1. BaAuGa2 in Cmcm: SOGGA density of states N(E) averaged over approximately E_F ± 0.2 eV 0.393 states/eV per atom
2. Cr2OTeI2 in Pmmn, #59, pressurized to 1 GPa: HSE06 maximum local spin moment 2.833 Bohr magnetons
3. Sr2Se3 in P-1, #2: LDA CBM effective mass 0.29 m₀
4. PbTiAs2O8 in C2/m: MACE-MPA-0 (machine-learned potential) (remark: without LO-TO splitting) top zone-centre optical mode 881 cm⁻¹
5. hexagonal Ta2N in P-31m, #162, ε_biax = -0.75% in the (0001) plane: r2SCAN density of states N(E) averaged over approximately E_F ± 0.2 eV 0.325 states/eV per atom, strain energy E_s 2.417 meV per atom, average in-plane stress (tensile positive) -3.677 GPa
6. Sr3Fe2O4Cl2 in I4/mmm, #139: r2SCAN density of states N(E) averaged over approximately E_F ± 0.4 eV 0.232 states/eV per atom, spin polarisation near the Fermi level -69.06 %, maximum local spin moment 3.476 Bohr magnetons [measured: ordered moment = 2.82 μB (for Fe)]
7. Sr2Fe4GeP3 in Amm2, #38: r2SCAN density of states N(E) averaged over approximately E_F ± 0.2 eV 0.536 states/eV per atom
8. ZrTaHf6 in Amm2: PBEsol elastic Debye temperature θ_D 197.4 K
9. BaPtHgGa2 in I-4m2: HSE06 theoretical band gap E_g 0.00 eV
10. AgCu2O4 in Imma, #74, ε_biax = -0.5% in the (010) plane: r2SCAN (remark: doubtful: two programs disagree under PBEsol) unit cell dimension a 5.957 angstrom
11. Ta2O5 in Pbam: r2SCAN (remark: doubtful) direction-averaged hole mass m_h (harmonic mean) 4.681 m₀
12. ordered PtS1.25Te0.75 in Pm, #6, shear strain of +1.5% between the [100] and [010] directions: r2SCAN+D3(BJ) density of states N(E) averaged over approximately E_F ± 0.4 eV 0.239 states/eV per atom, strain energy E_s 0.924 meV per atom, shearing stress (τ) 0.944 GPa
13. Ti6AgSe8 in R-3, #148: PBEsol V/N 21.1 Å3/atom
14. Co5Al in P4/mmm: BEEF-vdW (remark: doubtful: it includes the strain energy of another functional's geometry) formation enthalpy -0.08 eV per atom
15. Ba2AgLiTe2F2 in P-4m2, #115, shear strain of +4.5% between the [001] and [100] directions: evGW@r2SCAN theoretical band gap E_g 3.68 eV
16. Al2SSeTe in P1, #1, P1 ordered phase, 62% dissimilar pairs: HSE06 (remark: doubtful: it includes the strain energy of another functional's geometry) total energy with respect to the Cm-ordered phase -11.66 meV per atom
17. TaNbTe in P4mm: LDA (remark: doubtful: it includes the strain energy of another functional's geometry) formation enthalpy -0.25 eV per atom
18. Ag2Sn5 in C2/m, #12: r2SCAN V/N 24.4 Å3/atom
19. Ti7Te in Fm-3m, at 12 GPa: rSCAN V/N 15.9 Å3/atom
20. GaAl4PAs4 in Imm2, #44: GFN1-xTB (tight binding) V/N 21.9 Å3/atom
21. NaAuI6 in P-1, #2: r2SCAN (remark: doubtful) direction-averaged hole mass m_h (harmonic mean) 0.483 m₀
22. Ti5Mo3C2N2 in C2, +4.5% shear strain between [100] and [010]: r2SCAN mean nearest-neighbour (NN) spacing 2.062 angstrom, min. N–1NN distance 2.030 angstrom, first-shell N bond distance (max.) 2.177 angstrom
23. FeCo3Si2 in C2/m, #12: MACE-MPA-0 (machine-learned potential) (remark: doubtful) bulk modulus 215 GPa
24. Fe4CoIn2 in R-3m, #166, under uniaxial strain of -0.75% in the [0001] direction: PBEsol+DMFT largest screened d-shell local moment in the paramagnetic phase 2.158 Bohr magnetons, max. d-shell μ_inst 2.515 Bohr magnetons
25. B20 CoSi, ε_biax = -1.5% in the (110) plane: MACE-MPA-0 (machine-learned potential) strain energy E_s 7.435 meV per atom, average in-plane stress (tensile positive) -7.559 GPa
26. MgIn2S4 in P6_3mc, #186, under uniaxial strain of -1% in the [1-100] direction: SevenNet-l3i5+D3(BJ) (machine-learned potential) strain energy E_s 0.323 meV per atom, tension-positive uniaxial stress -0.447 GPa
27. GdH3 in P6_3/mmc, #194, ε_biax = -2% in the (0001) plane: PBEsol unit cell dimension a 3.607 angstrom, length of lattice vector c 6.609 angstrom, density ρ 7.150 g/cm^3, mean nearest-neighbour (NN) spacing 2.067 angstrom, min. H–1NN distance 2.051 angstrom, first-shell H bond distance (max.) 2.431 angstrom [measured: unstrained GdH3 (Na3As type, P63/mmc): a = 3.75, c = 6.69 Å; unstrained GdH3 (hexagonal): density = 6.57 g/cm³]
28. Zr2GeC MAX phase: HSE06 formation enthalpy -0.95 eV per atom
29. NiAs-type ScTe: MS0 (remark: doubtful) mean carrier speed at the Fermi energy 3.264 10⁵ m/s
30. VNbO5 in P4/nmm, #129, under uniaxial strain of -0.75% in the [100] direction: r2SCAN+D3(BJ) length of lattice vector c 4.018 angstrom, density ρ 4.059 g/cm^3, mean nearest-neighbour (NN) spacing 1.778 angstrom, min. V–1NN distance 1.609 angstrom, first-shell V bond distance (max.) 1.609 angstrom, mean lateral strain ε_lat 0.348 %
31. Hf3TaSn2 in P-3m1, #164: PET-OMAD-S (machine-learned potential) formation enthalpy -0.28 eV per atom
32. Mo3Co4Ni5 in P4/mmm, #123, under uniaxial strain of -2.25% in the [110] direction: r2SCAN V/N 11.4 Å3/atom